{"compound": "rhombohedral Sr₂CaAs₂O₈", "space_group": "R-3m", "method": "r²SCAN", "volume [Å³ per atom]": 13.6}
{"compound": "trigonal InSiTe₃", "space_group": "P-31m", "system": "two-dimensional crystal, 1 monolayer", "method": "DFT-LDA", "ionization potential [eV]": 5.43}
{"compound": "NbNiAl2", "space_group": "P4/mmm", "system": "(110) surface, 10.1 Å film", "method": "r2SCAN-L", "density of states within about 0.2 eV of the Fermi level [states/eV per atom]": 0.461}
{"compound": "orthorhombic Ga₅PAs₃Sb", "space_group": "Imm2", "system": "(010) face, film thickness 8.1 Å", "method": "GGA-PBEsol", "computed band gap [eV]": 0.64}
{"compound": "hexagonal UAuSn", "space_group": "P6₃/mmc", "method": "BEEF-vdW", "density of states within about 0.2 eV of the Fermi level [states/eV per atom]": 1.051, "spin polarisation near the Fermi level [%]": 38.02, "largest spin moment on one atom [μB]": 2.869, "observed": "UAuSn (alloy, P63/mmc): ordered moment 1.1 μB (for U, neutron powder diffraction)"}
{"compound": "rhombohedral BaBiO₃", "system": "(11-20) face, film thickness 6.2 Å", "method": "HSE", "computed band gap [eV]": 2.03}
{"compound": "monoclinic Hf₅ZrN₅", "space_group": "C2/m", "system": "neutral hafnium vacancy defect (Vac_Hf) (site 3 of 3), 33-site supercell", "method": "optPBE-vdW", "density of states within about 0.4 eV of the Fermi level [states/eV per atom]": 0.358}
{"compound": "hexagonal SrAuSi", "space_group": "P-6m2", "system": "silicon-site lead (Pb_Si), substitution level 1/8", "method": "HSE", "density of states within about 0.4 eV of the Fermi level [states/eV per atom]": 0.439}
{"compound": "trigonal YHBrI", "space_group": "P-3m1", "system": "two-dimensional crystal, N = 3 layers", "method": "HSE06+D3", "mean electron mass [electron masses]": 1.15}
{"compound": "rhombohedral InGa₄As₃Sb₂", "space_group": "R3m", "method": "PET-OMAD-S (machine-learned potential)", "volume [Å³ per atom]": 26.1}
{"compound": "hexagonal Ca₂Cu₂AsSb", "space_group": "P-6m2", "system": "(11-20) face, film thickness 6.4 Å", "method": "r²SCAN", "mean distance to the nearest neighbour [Å]": 2.589, "distance between the film's outermost nuclei [Å]": 4.892, "shortest distance between two atoms [Å]": 2.339}
{"compound": "Ba3ScNb2O9", "space_group": "P-3m1", "system": "neutral Ba vacancy (site 1 of 2), 30-atom cell, from the pure elements", "method": "r²SCAN", "defect formation energy [eV]": 3.77}
{"compound": "orthorhombic ScNi₂Ge₃", "space_group": "Fmmm", "method": "r²SCAN", "lattice constant a [Å]": 5.572, "lattice constant b [Å]": 5.573, "lattice constant c [Å]": 23.91}
{"compound": "ADP (H₆PNO₄)", "space_group": "I-42d", "system": "nitrogen-site carbon (C_N), substitution level 1/4", "method": "GGA-PBEsol", "net spin moment of the cell [μB]": 1, "largest spin moment on one atom [μB]": 0.100}
{"compound": "Ba2AgO3", "space_group": "Immm", "system": "Na substituting for Ag, 1 in 5", "method": "HSE", "density of states within about 0.4 eV of the Fermi level [states/eV per atom]": 0.094}
{"compound": "orthorhombic CuBiHfS₄", "space_group": "Imma", "system": "hafnium-site tantalum (Ta_Hf), substitution level 1/4", "method": "HSE", "computed widest gap near the Fermi level [eV]": 0.300, "computed gap between filled and empty levels [eV]": 0.000}
{"compound": "orthorhombic MgZn₂S₂Se", "space_group": "Imm2", "method": "HSE", "computed band gap [eV]": 3.17}
{"compound": "monoclinic ZrPtSSe₃", "space_group": "Pm", "method": "r2SCAN+D3(BJ)", "remark": "doubtful", "mean electron mass [electron masses]": 0.47}
{"compound": "cubic Rb₂WBr₆", "space_group": "Fm-3m", "system": "(111) face, film thickness 11.9 Å", "method": "optB88-vdW", "density of states within about 0.2 eV of the Fermi level [states/eV per atom]": 1.315}
{"compound": "monoclinic LaYNi₂O₅", "space_group": "Pm", "method": "r2SCAN+rVV10", "volume [Å³ per atom]": 12.2}
{"compound": "tetragonal ScRhAu₂", "space_group": "I4/mmm", "system": "scandium-site hafnium (Hf_Sc), substitution level 1/9", "method": "r²SCAN", "lattice constant a [Å]": 3.915, "lattice constant c [Å]": 8.682, "mean distance from the doped site to its 12 nearest neighbours [Å]": 2.863, "change in volume per atom [%]": -0.014}
{"compound": "monoclinic Ti₂Nb₃Ru₅", "space_group": "C2/m", "system": "(100) face, film thickness 6.5 Å", "method": "SevenNet-l3i5 (machine-learned potential)", "surface energy [J/m²]": 1.56}
{"compound": "monoclinic Na₃Li₂RuO₄", "space_group": "C2", "method": "r²SCAN", "net moment [μB per atom]": 0.30}
{"compound": "tetragonal SrRhCoAs₂", "space_group": "I-4m2", "method": "GGA-PBEsol", "density of states within about 0.2 eV of the Fermi level [states/eV per atom]": 0.760, "shear modulus (Hill average) [GPa]": 36.15, "Young's modulus (Hill average) [GPa]": 95.23, "elastic constant C11 [GPa]": 154.3, "elastic constant C12 [GPa]": 60.64, "elastic constant C13 [GPa]": 70.34}
{"compound": "rhombohedral Zr₄V₃Fe₃W₂", "space_group": "R-3m", "method": "MACE-MPA-0 (machine-learned potential)", "volume [Å³ per atom]": 16.4}
{"compound": "Ti5Mo", "space_group": "P-1", "system": "(001) surface, 6.6 Å film", "method": "GGA-PBEsol", "density of states within about 0.2 eV of the Fermi level [states/eV per atom]": 1.869}
{"compound": "ε-InSe", "system": "indium-site silver (Ag_In) (site 1 of 2), substitution level 1/16", "method": "DFT-LDA", "remark": "doubtful: it includes the strain energy of another functional's geometry", "substitution energy [eV]": 1.70}
{"compound": "cubic TaIrZn₂", "space_group": "F-43m", "system": "(110) face, film thickness 6.5 Å", "method": "GGA-PBEsol", "surface energy [J/m²]": 2.03}
{"compound": "Na2MnTeO6", "space_group": "R3", "system": "N substituting for O (3-fold site), 1 in 24", "method": "r²SCAN", "remark": "doubtful", "computed widest gap near the Fermi level [eV]": 1.786, "computed gap between filled and empty levels [eV]": 1.786}
{"compound": "tetragonal TiCo₃", "space_group": "I4/mmm", "method": "WC", "density of states within about 0.2 eV of the Fermi level [states/eV per atom]": 1.269, "mean Fermi velocity [10⁵ m/s]": 2.228, "spin polarisation near the Fermi level [%]": -60.44, "largest spin moment on one atom [μB]": 1.122}
{"compound": "rhombohedral Sr₂FeAuO₆", "space_group": "R-3", "system": "(11-20) face, film thickness 5.6 Å", "method": "r²SCAN", "remark": "not the ground state", "surface energy [J/m²]": 0.65}
{"compound": "monoclinic In₂Ga₂N₃As", "space_group": "Cm", "system": "neutral fluorine in an interstitial position (Fᵢ), 32-site supercell", "method": "r²SCAN", "largest shift of a host atom [Å]": 0.143}